Calculated properties

NiIn2S4 in C2/m
functional: LDA
net magnetic moment: 0.0 μB per atom

Cu2GaZn3 in P-4m2
functional: vdW-DF2
density of states within about 0.2 eV of the Fermi level: 0.318 states/eV per atom

Ba2Ga3Si in P6/mmm
functional: HSE06
density of states within about 0.4 eV of the Fermi level: 0.363 states/eV per atom
highest zone-centre vibration of the computed cell: 319.9 cm⁻¹
energy of mixing from BaSi2 and BaGa2 in the P-3m1 structure: -44.45 meV/atom

B2 CoGa, uniaxially strained by +2% along [001]
functional: HSE06
calculated band gap: 0.0 eV

FrCsAgGaF6 in F-43m
functional: r2SCAN+D3(BJ)-ATM
static dielectric constant: 8

ordered ZnS0.75Se0.125Te0.125 in R3m
functional: HSEsol
calculated band gap: 1.0 eV

CrB-type ScSi in Cmcm
functional: SCAN
volume: 18 Å³ per atom

Ge3Te in P4/mmm
functional: r2SCAN+rVV10
volume: 22 Å³ per atom

Nb4W in R-3m
functional: LDA
volume: 17 Å³ per atom

In2Sc3N5 in R3m
functional: PBEsol
volume: 15 Å³ per atom

Fe3In in Pm-3m
functional: optB86b-vdW
lowest optical phonon at the zone centre (negative if imaginary): 131.8 cm⁻¹

MgPb2SnS4 in P2/m, uniaxially strained by +1.2% along [100]
functional: PBEsol
volume: 23 Å³ per atom

stannite-type Cu2CdGeTe4, pressure: 1 GPa
functional: r2SCAN
calculated band gap: 0.2 eV

A15 V3Ge, uniaxially strained by +2.4% along [110]
functional: SCAN+rVV10
volume: 13 Å³ per atom
experimental value: unstrained V3Ge (Pm-3n): volume 13.65 Å³/atom (diffraction)

LiLu2NbO6 in R3, in the unit cell of LiLa2NbO6
functional: HSE12s
calculated smallest direct gap: 5.093 eV

YAuC2 in Amm2
functional: HSE06
calculated band gap: 0.0 eV